Simulation summary

Q: What does RPBE against the same mixture give for rhombohedral Ca1 Hf1 O6 Sr3 in R-3c, no. 167 (compare: mixture)?
A: The energy above the competing-phase mixture (RPBE) is 36 meV atom⁻¹.

Task: estimate the r2SCAN+D4 result for GeP in P4/mmm.
Answer: E_form 0.1 eV/atom
Experiment gives GeP (C2/m) a formation enthalpy of -21 kJ/mol (298.15 K).

Task: estimate the r²SCAN result for cubic Be1 C1 Sc3 in Pm-3m, no. 221.
Answer: net spin moment 0.2 μ_B/atom

Q: What does HSE give for rhombohedral Ba2 La6 O11 in R-3m, no. 166?
A: The theoretical Eg (direct) is 4.49 eV.

Task: estimate the r²SCAN result for monoclinic Cu1 H4 Ni2 O10 P2 in P2_1/c, no. 14.
Answer: E_form -1.6 eV/atom

Task: estimate the r2SCAN+rVV10 result for AsBrCl7 in P-1.
Answer: E_form -0.4 eV/atom

Task: estimate the GGA-PBE result for tetragonal Cr1 Cs3 F1 O4 in I4/mcm, no. 140 (compare: mixture).
Answer: volume per atom (PBE) 23.19 Å³/atom and ΔEf (PBE) -2.183 eV/atom

Task: estimate the r²SCAN result for hexagonal lanthanum disilicide in P6/mmm, no. 191.
Answer: mass density 4.98 g cm⁻³, decomposition energy (negative if stable) 34 meV atom⁻¹ and total DOS at the Fermi energy 0.72 per eV per atom
In the lab, LaSi2 (tetragonal, I41/amd) shows a density of 5.14 g/cm³ (theoretical density).

Q: What does r2SCAN+rVV10 give for P2Te3 in P21 (no spin)?
A: The theoretical energy band gap is 0.9 eV.

Task: estimate the r²SCAN result for hexagonal Ir3 Zr5 in P6_3/mcm, no. 193.
Answer: mass density 11.10 g cm⁻³, decomposition energy (negative if stable) 10 meV atom⁻¹, E_coh per atom 7.04 eV/atom and total DOS at the Fermi energy 0.83 per eV per atom

Task: estimate the r2SCAN+rVV10 result for rhombohedral Bi1 Hf2 K1 O6 in R3, no. 146.
Answer: net spin moment 0.0 μ_B/atom

Task: estimate the r2SCAN+rVV10 result for tetragonal beryllium hypophosphite in I-42d, no. 122.
Answer: net spin moment 0.0 μ_B/atom

Q: What does HSE give for tetragonal Ac2 Ba1 O4 in I-42d, no. 122?
A: The average volume per atom is 17 Å³/atom.

Task: estimate the r²SCAN result for tetragonal Be9 Co2 Si1 in P-4m2, no. 115.
Answer: mass density 3.90 g cm⁻³ and E_coh per atom 4.25 eV/atom

Q: What does GGA-PBE give for hexagonal Mg3 Tm1 in P6_3/mmc, no. 194 (remark: 4f moments left out)?
A: The net spin moment is 0.0 μ_B/atom.

Q: What does r²SCAN give for hexagonal Co13 Gd3 Ni2 in P6/mmm, no. 191?
A: The average volume per atom is 14 Å³/atom.

Task: estimate the G0W0 from r2SCAN result for tetragonal Ba1 N5 P1 Th2 in I4/mcm, no. 140.
Answer: theoretical difference between the direct and fundamental G0W0 band gaps without excitonic effects 0.07 eV

Q: What does HSE give for cubic O12 Si3 Sr3 Tb2 in Ia-3d, no. 230?
A: The mass density is 5.32 g cm⁻³.

Task: estimate the r²SCAN result for tetragonal Cu1 Rh1 Ti3 in I4mm, no. 107.
Answer: mass density 6.87 g cm⁻³, decomposition energy (negative if stable) 67 meV atom⁻¹, E_coh per atom 5.07 eV/atom and total DOS at the Fermi energy 0.69 per eV per atom

Q: What does r2SCAN+rVV10 give for tetragonal Cd2 Pd2 Sr1 in I4/mmm, no. 139?
A: The average volume per atom is 22 Å³/atom.

Q: What does GW (G0W0 from r2SCAN) give for thortveitite-type indium disilicate (start: r²SCAN)?
A: The theoretical energy band gap is 5.7 eV.

Q: What does r2SCAN+rVV10 give for MnNi2P2 in I4/mmm?
A: The largest local moment is 4.19 Bohr magnetons, the μ0M is 0.00 T, the magnitude of the spin polarisation P at the Fermi energy is 0.0 % and the energetic preference for ferromagnetism over the lowest-lying alternative ordering is -7.5 meV per magnetic atom.

Q: What does r2SCAN+rVV10 give for orthorhombic Ga2 Sr1 Te4 in Cccm, no. 66?
A: The E_form is -0.9 eV/atom.

Q: What does r²SCAN give for orthorhombic P1 Rh1 Ti1 in Pnma, no. 62 (spin polarisation off)?
A: The average volume per atom is 14 Å³/atom.

Q: What does r2SCAN+U give for trigonal Cr7 O12 in P312, no. 149?
A: The largest local moment is 2.48 Bohr magnetons, the μ0M is 0.77 T, the magnitude of the spin polarisation P at the Fermi energy is 100 % and the energetic preference for ferromagnetism over the lowest-lying alternative ordering is -52 meV per magnetic atom.

Task: estimate the HSE result for tetragonal Al1 La1 O4 Yb1 in I4mm, no. 107.
Answer: theoretical energy band gap 1.0 eV

Task: estimate the r2SCAN+U result for monoclinic F3 Mn2 Nb1 O3 in P2_1, no. 4.
Answer: maximum altermagnetic spin splitting 0.21 eV, average AM spin splitting 0.063 eV and energy of the lowest non-altermagnetic order relative to the lowest altermagnetic order 2.9 meV per magnetic atom

Q: What does r2SCAN+rVV10 give for NaCl-type silver(I) iodide?
A: The theoretical energy band gap is 1.1 eV.
As measured, AgI (P63mc) has a band gap of 2.8 eV.

Task: estimate the r2SCAN+rVV10 result for monoclinic Ba1 Fe1 Li1 Se3 in C2/m, no. 12.
Answer: net spin moment 0.0 μ_B/atom

Q: What does r2SCAN+rVV10 give for tetragonal Lu2 O2 Te1 in I4/mmm, no. 139?
A: The average volume per atom is 18 Å³/atom.

Q: What does r²SCAN give for tetragonal As4 Be4 Rb1 U1 in P4/mmm, no. 123?
A: The E_form is -0.5 eV/atom.

Task: estimate the GGA-PBE result for tetragonal Ca1 Li1 Sb1 in P4/nmm, no. 129.
Answer: average volume per atom 25 Å³/atom